{"compound": "TbAg2Si2", "space_group": "I4/mmm", "system": "(100) surface, 4.1 Å film", "method": "HSE06", "remark": "doubtful: it includes the strain energy of another functional's geometry", "specific surface energy [J m⁻²]": 1.32}
{"compound": "Mg2Hf2Zr", "space_group": "I4/mmm", "system": "neutral vacancy on the zirconium sublattice, supercell of 25 atoms", "method": "r²SCAN", "density of states N(E) averaged over approximately EF ± 0.4 eV [states/eV per atom]": 0.796}
{"compound": "MnFe4Co2Ni", "space_group": "I4/mmm", "system": "neutral Ni vacancy, 32-atom cell", "method": "PBEsol", "density of states N(E) averaged over approximately EF ± 0.4 eV [states/eV per atom]": 1.051, "spin polarization ratio near the Fermi energy [%]": -12.19, "total spin magnetic moment of the cell [μ_B]": 65.85, "largest single-site spin moment (m_max) [μ_B]": 2.668}
{"compound": "orthorhombic zinc germanium dinitride", "space_group": "Pna21", "system": "beryllium dopant on a zinc site, sublattice concentration 1/8", "method": "GW (G0W0 from r²SCAN)", "calculated largest Eg near the Fermi energy [eV]": 3.489, "calculated gap between the highest occupied and lowest unoccupied levels [eV]": 3.489, "expt.": "undoped ZnGeN2 (Pna21): band gap 3.2 eV (powder, diffuse reflectance at room temperature)"}
{"compound": "BaIrZnIn", "space_group": "R3m", "system": "copper dopant on a zinc site, sublattice concentration 1/8", "method": "r²SCAN", "lattice parameter a [angstrom]": 4.444, "unit-cell edge length c [angstrom]": 18.27, "average nearest-neighbor distance at the 6-coordinate dopant site [angstrom]": 2.665, "volumetric strain based on volume per atom [%]": -0.459}
{"compound": "Rh7Pt5", "space_group": "C2/m", "method": "PBEsol", "lattice parameter a [angstrom]": 11.52, "b [angstrom]": 3.828, "unit-cell edge length c [angstrom]": 8.599}
{"compound": "ScCu6Si2", "space_group": "P4/mmm", "system": "neutral Si-on-Cu antisite (12-fold site), 36-atom cell, from the pure elements", "method": "PBEsol", "E_form [eV]": -0.65}
{"compound": "MgPtO3", "space_group": "R3c", "method": "PBEsol", "onset energy of strong light absorption (abs. coeff. 10/μm) [eV]": 1.883, "R at 589 nm [%]": 41.39, "RI at 589 nm": 4.219, "extinction coefficient at 589 nm": 1.248, "RI at 193 nm": 1.231, "extinction coefficient at 193 nm": 1.090}
{"compound": "Ni2CuAl", "space_group": "I4/mmm", "system": "(100) facet, 9.3 Å slab", "method": "PBEsol", "WF [eV]": 4.74}
{"compound": "Sr2SbBr", "space_group": "I41/amd", "system": "(101) facet, 5.8 Å slab", "method": "HSE12", "calculated electronic band gap [eV]": 1.95}
{"compound": "Hf2AlC MAX phase", "system": "(10-10) facet, 11.2 Å slab", "method": "MACE-MPA-0 (machine-learned potential)", "specific surface energy [J m⁻²]": 2.33}
{"compound": "SrLa2O4", "space_group": "Fd-3m", "system": "barium dopant on a lanthanum site, sublattice concentration 1/8", "method": "SevenNet-l3i5 (machine-learned potential)", "substitutional energy [eV]": 3.67}
{"compound": "cubic Laves phase ScIr2", "system": "neutral vacancy on the scandium sublattice, supercell of 24 atoms", "method": "r²SCAN", "average outward breathing displacement of the defect's nearest neighbours [angstrom]": -0.047, "max. displacement of host atoms [angstrom]": 0.327}
{"compound": "BaMgAg", "space_group": "Pnma", "system": "Li substituting for Mg, 1 in 8", "method": "MS0", "density of states N(E) averaged over approximately EF ± 0.4 eV [states/eV per atom]": 0.670}
{"compound": "Ni5In3Sn2", "space_group": "Cmcm", "system": "(010) facet, 12.7 Å slab", "method": "r²SCAN", "WF [eV]": 4.59}
{"compound": "Ta3V3Rh2", "space_group": "R32", "system": "(10-10) facet, 6.0 Å slab", "method": "r²SCAN", "mean nearest-neighbor separation [angstrom]": 2.522, "vertical distance between the film's topmost and bottommost nuclei [angstrom]": 4.756, "closest atom–atom distance [angstrom]": 2.419}